Calculated properties

With r2SCAN, we obtain for Au4 Ca3 Cu2 (C2/m) a shear modulus of 22.8 GPa, a Young's modulus of 61.8 GPa, a Poisson ratio of 0.35, a density of 9.01 g/cm³, a hydrostatic bulk modulus of 66.5 GPa and a universal anisotropy index of 0.48.
With r2SCAN, we obtain for Mn3Fe (Pmmm) a shear modulus of 54.7 GPa, a Young's modulus of 135 GPa, a Poisson ratio of 0.23, a density of 6.92 g/cm³, a hydrostatic bulk modulus of 83.7 GPa and a universal anisotropy index of 3.9.
Experimentally, YPO4 (I41/amd) has a density of 4.31 g/cm³ and a bulk modulus of 149 GPa (zircon, 300 K, synchrotron powder XRD). Calculations on tetragonal yttrium phosphate with r2SCAN yield a shear modulus of 65.3 GPa, a Young's modulus of 171 GPa, a Poisson ratio of 0.31, a density of 4.25 g/cm³, a hydrostatic bulk modulus of 145 GPa and a universal anisotropy index of 3.2.
With r²SCAN+U+rVV10, we obtain for Cl1 H1 Mn1 O1 (Pnma) a shear modulus of 16.3 GPa, a Young's modulus of 43.1 GPa, a Poisson ratio of 0.32, a density of 3.17 g/cm³, a hydrostatic bulk modulus of 37.8 GPa and a universal anisotropy index of 1.3.
With r²SCAN+rVV10, we obtain for C10H10Br8N2Sn (P-1) a shear modulus of 6.3 GPa, a Young's modulus of 16.4 GPa, a Poisson ratio of 0.30, a density of 3.09 g/cm³, a hydrostatic bulk modulus of 13.7 GPa and a universal anisotropy index of 0.79.
Calculations on Ni6Ge2P (P-62m) with r2SCAN yield a shear modulus of 65.7 GPa, a Young's modulus of 177 GPa, a Poisson ratio of 0.35, a density of 8.50 g/cm³, a hydrostatic bulk modulus of 192 GPa and a universal anisotropy index of 1.1.
With r2SCAN, we obtain for Nb3Mn2Fe (P4/mmm) a shear modulus of 85.4 GPa, a Young's modulus of 226 GPa, a Poisson ratio of 0.32, a density of 8.60 g/cm³, a hydrostatic bulk modulus of 212 GPa and a universal anisotropy index of 0.40.
With r2SCAN, we obtain for In1 La1 (P4/mmm) a shear modulus of 20.3 GPa, a Young's modulus of 53.2 GPa, a Poisson ratio of 0.31, a density of 6.87 g/cm³, a hydrostatic bulk modulus of 43.7 GPa and a universal anisotropy index of 6.0.
Calculations on Cs1 Rb1 S2 Sn1 Te1 (C2/m) with r²SCAN+rVV10 yield a shear modulus of 6.7 GPa, a Young's modulus of 17.6 GPa, a Poisson ratio of 0.31, a density of 3.95 g/cm³, a hydrostatic bulk modulus of 15.1 GPa and a universal anisotropy index of 5.7.
Calculations on Zr2MoSi2 (P4/mbm) with r2SCAN yield a shear modulus of 110 GPa, a Young's modulus of 272 GPa, a Poisson ratio of 0.24, a density of 6.49 g/cm³, a hydrostatic bulk modulus of 171 GPa and a universal anisotropy index of 0.27.
With r2SCAN, we obtain for Ba1 Ge2 Li2 Mg2 (R-3m) a shear modulus of 33.2 GPa, a Young's modulus of 78.3 GPa, a Poisson ratio of 0.18, a density of 3.59 g/cm³, a hydrostatic bulk modulus of 40.5 GPa and a universal anisotropy index of 0.33.
Calculations on BaBiAuTe3 (P21/m) with r²SCAN+rVV10 yield a shear modulus of 18.3 GPa, a Young's modulus of 46.8 GPa, a Poisson ratio of 0.28, a density of 7.57 g/cm³, a hydrostatic bulk modulus of 34.0 GPa and a universal anisotropy index of 1.1.